{"formula": "Sr2TeBr2", "sg": "R-3m", "xc": "rVV10", "volume [Å³/atom]": 36.9}
{"formula": "Ag5Cu3", "sg": "R-3m", "xc": "EAM (force field)", "volume [Å³/atom]": 15.5}
{"formula": "SrCaCo4N4", "sg": "I422", "xc": "HSEsol", "volume [Å³/atom]": 13.8}
{"formula": "Y2Au", "sg": "Pnma", "xc": "r2SCAN+D3(BJ)", "volume [Å³/atom]": 25.9, "measured": "volume 26.05 Å³/atom (293 K, diffraction)"}
{"formula": "Sr2SiO4", "sg": "I4/mmm", "xc": "hybrid DFT (HSE06)", "volume [Å³/atom]": 12.0}
{"formula": "Cs2KI3", "sg": "P-3m1", "xc": "r2SCAN+D3(BJ)+SOC", "volume [Å³/atom]": 52.3}
{"formula": "Y2FeC2", "sg": "C2/m", "xc": "DFT (PBEsol)", "volume [Å³/atom]": 15.1}
{"formula": "Ca2SnTe3", "sg": "P-3m1", "xc": "DFT (r2SCAN)", "volume [Å³/atom]": 32.8}
{"formula": "Pt5Ag", "sg": "Pm", "xc": "DFT (PBEsol)", "volume [Å³/atom]": 15.3}
{"formula": "Cu2ZrS3", "sg": "C2/m", "xc": "r2SCAN+rVV10", "volume [Å³/atom]": 18.4}
{"formula": "V3CuAg", "sg": "Fmm2", "xc": "PET-OMat-S (machine-learned potential)", "volume [Å³/atom]": 14.0}
{"formula": "CaNiCN", "sg": "P4/nmm", "xc": "r2SCAN+rVV10", "volume [Å³/atom]": 10.9}
{"formula": "Rb3LaCl6", "sg": "C2/m", "xc": "hybrid DFT (HSE06)", "volume [Å³/atom]": 38.2}
{"formula": "InBiO2", "sg": "R-3m", "xc": "SevenNet-l3i5 (machine-learned potential)", "volume [Å³/atom]": 17.3}
{"formula": "Fr3Cu2AgSb2", "sg": "C2/m", "xc": "hybrid DFT (HSE06)", "volume [Å³/atom]": 38.4}
{"formula": "Ti2CrAg", "sg": "P4/mmm", "xc": "PET-OMat-S (machine-learned potential)", "volume [Å³/atom]": 15.8}
{"formula": "HfGe", "sg": "Cmcm", "xc": "DFT (r2SCAN)", "volume [Å³/atom]": 18.1}
{"formula": "Zn2Sn2AsP2Sb", "sg": "P1", "xc": "SevenNet-0 (machine-learned potential)", "volume [Å³/atom]": 25.9}
{"formula": "BaSr7Pb2Te10", "sg": "Amm2", "xc": "DFT (PBEsol)", "volume [Å³/atom]": 36.2}
{"formula": "Pb3O4", "sg": "Pbam", "xc": "SevenNet-l3i5 (machine-learned potential)", "volume [Å³/atom]": 17.8, "measured": "Pb3O4 (P42/mbc): volume 18.20 Å³/atom (293 K, diffraction)"}
{"formula": "HfZr3Ti4Mn4Ru4", "sg": "P-43m", "xc": "DFT (r2SCAN)", "remark": "doubtful", "volume [Å³/atom]": 15.6}
{"formula": "Cs2ThH2S4", "sg": "P-1", "xc": "hybrid DFT (HSE06)", "volume [Å³/atom]": 29.2}
{"formula": "InAl3As2Sb2", "sg": "R3m", "xc": "MACE-MPA-0+D3(BJ) (machine-learned potential)", "volume [Å³/atom]": 27.2}
{"formula": "Zr5Fe4Rh", "sg": "P4/mmm", "xc": "DFT (PBEsol)", "volume [Å³/atom]": 15.7}